Computed values

According to DFT-PBEsol, CoIrGe2 (P21, #4) (uniaxial strain ε = +0.8% along [001]) has a volume of 13.4 Å³ per atom. At the BLYP level, Ag3Cu4 (I4/mmm, #139) (remark: doubtful: it includes the strain energy of another functional's geometry) shows an energy of formation of 0.09 eV per atom. At the DFT-PBEsol level, cubic Laves phase TiCr2 shows a volume of 13.0 Å³ per atom. In experiments on TiCr2 (P63/mmc), the volume is 14.05 Å³/atom (diffraction). According to mTASK, PbCuPt2O6 (Cmmm) has a theoretical band gap of 0.00 eV.